Simulation summary

We ran PET-MAD-S 1.6 (machine-learned potential) on Li3AuB4C4 in No. 10 and found that its volume is 9 Å³ per atom.

When rocksalt lanthanum monosulfide in No. 225 (at a pressure of 6 GPa) is calculated with PET-OMat-S (machine-learned potential), the volume is 24 Å³ per atom. In the lab, LaS (Fm-3m) at ambient pressure shows a volume of 24.24 Å³/atom (diffraction).

We ran optB88-vdW on InS (indium monosulfide) in No. 12 (remark: without LO-TO splitting) and found that its highest zone-center phonon frequency is 282 cm⁻¹. Measurements on InS (Pnnm) find a highest zone-centre phonon of 317.6 cm⁻¹ (single crystal, 300 K, Raman scattering).

When ordered Ti0.5Hf0.5S2 in No. 164 is calculated with PBE+D3(BJ), the volume is 20 Å³ per atom.

When Ge2Si in No. 119 (-1% biaxial strain parallel to (110)) is calculated with DFT-LDA, the volume is 21 Å³ per atom.

When Sr2HfTiO6 in No. 87 is calculated with DFT (PBE) (remark: without LO-TO splitting), the highest zone-center phonon frequency is 796 cm⁻¹.

When RbCuVN2 in P-4m2 is calculated with r2SCAN meta-GGA, the density of states within about 0.2 eV of the Fermi level is 0.260 states/eV per atom, the spin polarisation near the Fermi level is 97.67 % and the largest spin moment on one atom is 1.105 μB.

We ran SCAN on L12 NiAu3 (remark: doubtful) and found that its density of states within about 0.2 eV of the Fermi level is 0.658 states/eV per atom and its mean Fermi velocity is 4.962 10⁵ m/s.

We ran DFT (PBEsol) on AgLuS2 in No. 166 and found that its lowest optical phonon at the zone centre (negative if imaginary) is 41.87 cm⁻¹, its mean electronic relative permittivity is 8.418, its long-wavelength refractive index (mean over directions) is 2.901 and its birefringence (extraordinary less ordinary index) is -0.172.

When wurtzite magnesium telluride (+3% biaxial strain parallel to (10-10)) is calculated with DFT (PBEsol), the energy relative to the unstrained cell is 9.324 meV/atom and the mean in-plane stress, positive in tension is 1.507 GPa.

We ran HSEsol on Nb2Mo2O11 in R-3m and found that its theoretical band gap is 3.4 eV.

When MgO (magnesia) in No. 216 (in the ZnO lattice) is calculated with DFT-LDA, the theoretical smallest direct gap is 3.901 eV. Experiment gives unstrained MgO (rock-salt, Fm-3m) a band gap of 7.8 eV (approximate).